Simulation summary

Calculations on hawleyite (cadmium sulphide) with LDA yield a calculated direct gap Eg,dir of 0.774 eV. As measured, CdS (F-43m) has a band gap of 2.42 eV (sphalerite, 298 K).
With HSEsol, we obtain for Ge2As2Te5 (P-3m1) (-1.2% biaxial strain in the (0001) plane) a calculated direct gap Eg,dir of 0.654 eV.
Calculations on Ge4S2SeTe (Pm) with LDA yield a calculated direct gap Eg,dir of 0.518 eV.
With PBEsol, we obtain for GeO₈Si₃ (P2/m, monoclinic) (+3% biaxial strain in the (001) plane, other dimensions held) a calculated direct gap Eg,dir of 2.969 eV.
Calculations on hexagonal delafossite CuO₂Sc (at 3 GPa) with GW (G0W0@PBE) yield a calculated direct gap Eg,dir of 3.493 eV. Measurements on CuO2Sc (3-layer polytype, R-3m) at ambient pressure find an optical gap of 3.88 eV (powder, UV-vis absorption spectra).
Calculations on SnO2 (Pna21) with RPBE yield a calculated direct gap Eg,dir of 2.267 eV. In experiments on SnO2 (P42/mnm), the band gap is 3.5 eV (approximate).
Calculations on K₂NbO₆Ta (C2, monoclinic) with LDA yield a calculated direct gap Eg,dir of 3.772 eV.
Calculations on CdMgSSe (P3m1, trigonal) with HSE06@PBE yield a calculated direct gap Eg,dir of 2.111 eV.
Calculations on CdZnSSe (Pmm2) (at 1 GPa) with PBEsol yield a calculated direct gap Eg,dir of 0.938 eV. Experiment gives Cd0.5Zn0.5S0.5Se0.5 (wurtzite, P63mc) a band gap of 2.43 eV (film, 300 K, optical transmission).
Calculations on tantalum dioxychloride (P4/mmm, tetragonal) with HSE06@PBE yield a calculated direct gap Eg,dir of 3.946 eV.
Calculations on an isolated sheet of S₃SeSn₂ (+6% uniaxial strain along a shortest lattice vector, other dimensions held) with LDA yield a calculated direct gap Eg,dir of 1.025 eV.
Calculations on 4H-silicon carbide with HSE06 yield a calculated direct gap Eg,dir of 4.375 eV. In the lab, SiC (cubic, F-43m) shows a smallest direct gap of 6.0 eV (300 K).
Calculations on rhombohedral antimony triiodide with r²SCAN+D3(BJ) yield a calculated direct gap Eg,dir of 2.290 eV. Measurements on it find a band gap of 2.3 eV.
With HSE06, we obtain for InTe (P63/mmc) (-1.2% biaxial strain in the (0001) plane) a calculated direct gap Eg,dir of 1.074 eV. Measurements on InTe (P63/mmc) find a band gap of 1.8 eV (film, 2 layers, scanning tunnelling spectroscopy).
With PBEsol, we obtain for Sc2AlN3 (P-3m1) (+3% uniaxial strain along [1-100]) a calculated direct gap Eg,dir of 1.728 eV.
With PBEsol, we obtain for CdZnS2 (P3m1) (+1.2% biaxial strain in the (0001) plane) a calculated direct gap Eg,dir of 1.210 eV.
Calculations on rock-salt strontium selenide (+3% biaxial strain in the (001) plane) with PBEsol yield a calculated direct gap Eg,dir of 2.637 eV. When unstrained SrSe (NaCl structure, Fm-3m) is measured, the smallest direct gap is 4.47 eV (2 K, at X).
Calculations on GeHf₃O₈ (P2/m, monoclinic) (at 3 GPa) with HSE06 yield a calculated direct gap Eg,dir of 4.177 eV.
Calculations on In8HfSiO16 (P-1) (at 6 GPa) with PBE0@PBE yield a calculated direct gap Eg,dir of 3.942 eV.
Calculations on GaP (R-3m) with HSE06@PBE yield a calculated direct gap Eg,dir of 1.864 eV. In the lab, GaP (F-43m) shows a smallest direct gap of 2.9 eV (extrapolated to 0 K, photoconductivity).
With vdW-DF-cx, we obtain for Cu2GaScO4 (P-3m1) (on the lattice of Cu2GaAlO4) a calculated direct gap Eg,dir of 2.041 eV.
Calculations on GaIn₂P₃ (I4̄m2, tetragonal) with r²SCAN0 yield a calculated direct gap Eg,dir of 2.307 eV.
With HSE06@PBE, we obtain for a sheet of SnZnTe2 a calculated direct gap Eg,dir of 1.937 eV.
Calculations on BePdF6 (R-3) (-2.4% biaxial strain in the (0001) plane) with HSE06@PBE yield a calculated direct gap Eg,dir of 3.706 eV.